{"formula": "ordered Ga0.75Al0.25N", "sg": "Pm", "case": "-2.25% (001) biaxial strain", "observed": "Ga0.75Al0.25N (alloy): optical gap 4.2 eV (film, nanostructure, 10 K, approximate absorption edge, waveguide layer in GaN quantum dot heterostructure, photoluminescence excitation)", "xc": "HSE06@PBE", "calculated energy gap [eV]": 3.7}
{"formula": "ordered K0.5Li0.5NbO3", "sg": "R3", "case": "-3% (0001) biaxial strain", "xc": "PBE", "calculated energy gap [eV]": 4.1}
{"formula": "K2NaCl3", "sg": "P-3m1", "case": "-2.4% biaxial strain in the (0001) plane", "xc": "GW (G0W0@PBE)", "calculated energy gap [eV]": 7.9}
{"formula": "ZrNiGe2", "sg": "Pmc2_1", "xc": "PBE", "calculated energy gap [eV]": 0.0}
{"formula": "InS", "sg": "P6_3mc", "observed": "InS (orthorhombic, Pnnm): band gap 1.9 eV", "xc": "WC", "calculated energy gap [eV]": 0.0}
{"formula": "Au4ClI3", "sg": "Cm", "case": "at 0.5 GPa", "xc": "HSE06@PBE", "calculated energy gap [eV]": 2.5}
{"formula": "YSb5O12", "sg": "R-3m", "xc": "PBEsol", "calculated energy gap [eV]": 3.1}
{"formula": "BScN2", "sg": "P-4m2", "xc": "LDA", "calculated energy gap [eV]": 0.5}
{"formula": "ordered ReS1.5Se0.5", "sg": "Pm", "xc": "r2SCAN+rVV10", "calculated energy gap [eV]": 0.0}
{"formula": "Bi3Se4Br", "sg": "C2/m", "xc": "HSE06@PBE", "calculated energy gap [eV]": 1.5}
{"formula": "TiPd6Ge3Si3", "sg": "P3m1", "case": "keeping the TiCo6Ge3Si3 lattice", "xc": "PBE", "calculated energy gap [eV]": 0.0}
{"formula": "YInAl2O6", "sg": "R32", "case": "on the lattice of LaYAl2O6", "xc": "HSE06@PBE", "calculated energy gap [eV]": 3.5}
{"formula": "ordered Hf0.25Zr0.75O2", "sg": "P-4m2", "case": "uniaxial strain ε = +2% along [110]", "xc": "GLLB-SC", "calculated energy gap [eV]": 7.0}
{"formula": "ordered In0.5Al0.5P", "sg": "P-4m2", "case": "uniaxial [001] strain of +2%, laterally clamped", "observed": "In0.5Al0.5P (alloy, F-43m): smallest direct gap 2.69 eV (film, 5 K)", "xc": "PBE", "calculated energy gap [eV]": 1.6}
{"formula": "SbP", "case": "sheet", "xc": "HSE06@PBE", "remark": "doubtful: the step to a band edge, which was taken from another method's bands, may not hold here", "calculated energy gap [eV]": 0.7}
{"formula": "ordered W0.8Mo0.2", "sg": "I4/m", "xc": "PBEsol", "calculated energy gap [eV]": 0.0}